Compound; Symmetry; Functional; Remark; Computed band gap [eV]; experimental value
Ca₈Pd; Fm3̄m; r2SCAN; -; 0.00; -
germanium diselenide (GeSe₂); I4̄2d; HSE06; -; 2.65; GeSe2 (amorphous): optical gap = 2.25 eV
Rb₄CuCdSnAs; Pmma; HSE06; -; 0.75; -
8H-silicon carbide; -; DD-RSH-CAM; -; 2.89; band gap = 2.86 eV (8H, indirect, exciton gap)
Mg₂Nb₂O₇; C2/c; HSE06; -; 4.92; -
AuAsTe; C2/c; HSE06; -; 0.61; -
Y₃Au₃Bi₄; R3m; HSE06; -; 0.00; -
Pr₃YN₄; I4̄3m; r2SCAN; 4f levels left out; 0.19; -
Zn₄MnO₅; I4̄m2; r2SCAN+U; -; 0.69; -
Ca₃Zn₃Sb₄; I4̄3d; HSE06; -; 0.96; -
Cs2TlAs7; P212121; HSE06; -; 1.26; -
epsilon-ferric oxide; -; r2SCAN+U; -; 2.21; Fe2O3 (Pna21): band gap = 2.1 eV (film, Tauc plot)